Ta3Au [Fm-3m] by PW91 -> D(E) averaged from about 0.4 eV below to about 0.4 eV above EF 0.883 states/eV per atom, ΔH_mix from the Im-3m end members Ta and Au 102.2 meV atom⁻¹
rock-salt indium(III) nitride by PBEsol (remark: doubtful) -> D(E) averaged from about 0.4 eV below to about 0.4 eV above EF 0.028 states/eV per atom
HfNbC2 [P4/nmm], 2 + 2 superlattice by PBEsol -> D(E) averaged from about 0.4 eV below to about 0.4 eV above EF 0.304 states/eV per atom, shear modulus (VRH average) 205.6 GPa, aggregate Young's modulus Y (VRH) 496.1 GPa, ν (Hill average) 0.206, aggregate compressional wave velocity VP 7.248 km s⁻¹, transverse acoustic velocity vT in polycrystalline form 4.408 km s⁻¹
CaPd2P2 [Fmmm] by LDA -> D(E) averaged from about 0.4 eV below to about 0.4 eV above EF 0.368 states/eV per atom
pyrite-type platinum diantimonide by r²SCAN -> D(E) averaged from about 0.4 eV below to about 0.4 eV above EF 0.138 states/eV per atom
titanium(IV) selenide [#60] by LDA -> D(E) averaged from about 0.4 eV below to about 0.4 eV above EF 0.427 states/eV per atom
rock-salt niobium(IV) carbide by r²SCAN -> D(E) averaged from about 0.4 eV below to about 0.4 eV above EF 0.352 states/eV per atom, ħω_p (directional average) 7.656 eV, (ρλ)_avg over directions 7.177 10⁻¹⁶ Ω m²
rock-salt tantalum monocarbide [#225] by r²SCAN -> D(E) averaged from about 0.4 eV below to about 0.4 eV above EF 0.297 states/eV per atom, ħω_p (directional average) 8.438 eV, (ρλ)_avg over directions 6.994 10⁻¹⁶ Ω m² [experimental value: plasma energy = 7.9 eV (fit to optical phase data)]
L12 SnPt3 [#221] by revTPSS -> D(E) averaged from about 0.4 eV below to about 0.4 eV above EF 0.334 states/eV per atom
Zn3Li [#194] by PBE (remark: doubtful) -> D(E) averaged from about 0.4 eV below to about 0.4 eV above EF 0.260 states/eV per atom
Lu3TiH8 [Pm-3m] by PBE -> D(E) averaged from about 0.4 eV below to about 0.4 eV above EF 0.226 states/eV per atom, shear modulus (VRH average) 63.99 GPa, aggregate Young's modulus Y (VRH) 158.3 GPa, maximum phonon frequency at Γ (simulation cell) 1218 cm^-1, ν (Hill average) 0.237, aggregate compressional wave velocity VP 4.711 km s⁻¹
ScPd [Pm-3m] by PBEsol -> D(E) averaged from about 0.4 eV below to about 0.4 eV above EF 0.723 states/eV per atom, shear modulus (VRH average) 42.23 GPa, aggregate Young's modulus Y (VRH) 113.8 GPa, elastic tensor component C11 168.9 GPa, elastic tensor component C12 101.6 GPa, elastic tensor component C44 49.14 GPa
pyrite-type nickel diarsenide [#205] by PBEsol -> D(E) averaged from about 0.4 eV below to about 0.4 eV above EF 0.284 states/eV per atom
body-centered cubic molybdenum by LDA -> D(E) averaged from about 0.4 eV below to about 0.4 eV above EF 0.648 states/eV per atom
titanium trialuminide [#69] by PBEsol -> D(E) averaged from about 0.4 eV below to about 0.4 eV above EF 0.463 states/eV per atom, shear modulus (VRH average) 93.96 GPa, aggregate Young's modulus Y (VRH) 220.2 GPa, ν (Hill average) 0.172, aggregate compressional wave velocity VP 8.309 km s⁻¹, transverse acoustic velocity vT in polycrystalline form 5.231 km s⁻¹ [experimental value: TiAl3 (I4/mmm): Young's modulus = 217 GPa, Poisson's ratio = 0.18; TiAl3 (tI8, I4/mmm): shear modulus = 93 GPa (polycrystal, average of single-crystal constants)]
CaGa4 [Fmmm] by PBEsol -> D(E) averaged from about 0.4 eV below to about 0.4 eV above EF 0.227 states/eV per atom, maximum phonon frequency at Γ (simulation cell) 257.2 cm^-1
hcp magnesium metal by PBEsol (remark: doubtful) -> D(E) averaged from about 0.4 eV below to about 0.4 eV above EF 0.362 states/eV per atom
ScZr3N4 [#221] by PBEsol (remark: doubtful) -> D(E) averaged from about 0.4 eV below to about 0.4 eV above EF 0.276 states/eV per atom
α-molybdenum diboride by r²SCAN -> D(E) averaged from about 0.4 eV below to about 0.4 eV above EF 0.458 states/eV per atom
ordered Hf0.25Ti0.75N [#221] by PBEsol -> D(E) averaged from about 0.4 eV below to about 0.4 eV above EF 0.406 states/eV per atom, shear modulus (VRH average) 190.3 GPa, aggregate Young's modulus Y (VRH) 469.4 GPa, maximum phonon frequency at Γ (simulation cell) 635.1 cm^-1, mixing enthalpy with respect to Fm-3m TiN and Fm-3m HfN 30.59 meV atom⁻¹, ν (Hill average) 0.234
face-centered tetragonal indium metal by RPBE -> D(E) averaged from about 0.4 eV below to about 0.4 eV above EF 0.436 states/eV per atom
hexagonal vanadium diboride by WC -> D(E) averaged from about 0.4 eV below to about 0.4 eV above EF 0.394 states/eV per atom
In3Nb [#225] by PBE -> D(E) averaged from about 0.4 eV below to about 0.4 eV above EF 1.317 states/eV per atom
AuMgSb [#216] by LAK (remark: doubtful) -> D(E) averaged from about 0.4 eV below to about 0.4 eV above EF 0.116 states/eV per atom